crystal  space group  case  experimental value  functional  remark  result
AlNbCSi  R3m  neutral Al-on-Si antisite, 28-atom cell, from the pure elements  -  PET-OMAD-S (machine-learned potential)  -  energy of formation 0.22 eV
orthorhombic TaWN2  Imm2, no. 44  -  -  PBEsol  -  DOS near EF (about ±0.2 eV) 0.366 states/eV per atom
wurtzite AlN  P63mc, no. 186  (10-10) surface, film thickness 13.6 Å  bulk AlN (hexagonal, P63mc): band gap = 6.0 eV  PBE+rVV10L  -  calculated bandgap 2.60 eV
tetragonal ordered Na3OBr0.25Cl0.25I0.5  I4/mmm, no. 139  -  -  MACE-MPA-0 (machine-learned potential)  -  polycrystalline shear modulus in the Voigt-Reuss-Hill approximation 23.57 GPa; VRH Young's modulus 56.37 GPa; largest normal-mode wavenumber at the simulation cell's Brillouin-zone center 322.3 cm⁻¹; mixing enthalpy with respect to P4/mmm Na6O2BrI and P4/mmm Na6O2ClI 0.628 meV atom⁻¹
hexagonal ordered Sn1.5Si1.5N4  P-6, no. 174  -  -  r2SCAN  -  a-axis lattice constant 8.216 Å; c-axis length 3.145 Å
KO3Br  R3m  (11-20) surface, 11.8 Å film  -  PBEsol  -  conduction band minimum below the vacuum level 2.52 eV
rutile SnO2  P42/mnm, no. 136  (110) surface, film thickness 6.8 Å  -  MACE-MPA-0+D3(BJ) (machine-learned potential)  -  surface energy γ 1.25 J/m^2
trigonal ordered HgSe0.5Te0.5  P3m1, no. 156  (11-20) surface, film thickness 11.2 Å  -  HSE06  -  valence band maximum below the vacuum level 5.53 eV
monoclinic In3AsSb2  Cm, no. 8  neutral Sb_As, 30-atom supercell  -  r2SCAN  -  calculated highest occupied to lowest unoccupied eigenvalue gap 0.000 eV
chalcopyrite ZnSiP2  -  (110) surface, film thickness 5.7 Å  -  PBEsol  -  valence band maximum below the vacuum level 5.51 eV
rhombohedral Al2O3  R3m, no. 160  (11-20) surface, film thickness 4.5 Å  -  AM05  -  valence band maximum below the vacuum level 6.40 eV
tetragonal BaClBr  P4/nmm, no. 129  (100) surface, film thickness 9.9 Å  -  SCAN  doubtful: it includes the strain energy of another functional's geometry  surface energy γ 0.25 J/m^2
rock-salt ScN  Fm-3m, no. 225  -  bulk modulus = 221 GPa (powder, synchrotron XRD in a diamond anvil cell to 53.9 GPa)  RPBE  -  bulk modulus 186 GPa
monoclinic TaWS4  Cm, no. 8  neutral Vac_S (site 1 of 4), vs. pure elements, 36 atoms/cell  -  r2SCAN+rVV10  doubtful: it includes the strain energy of another functional's geometry  energy of formation 3.56 eV
hexagonal Ag2Cr3Se6Te  P-62m, no. 189  -  -  rev-vdW-DF2  -  DOS near EF (about ±0.4 eV) 0.539 states/eV per atom; spin polarization near the Fermi level 63.73 %; largest atomic spin magnetic moment 0.678 μB
B4 ZnO  -  (10-10) surface, film thickness 5.6 Å  bulk ZnO (P63mc): band gap = 3.2 eV (bulk)  HSE06@PBE  -  calculated bandgap 3.00 eV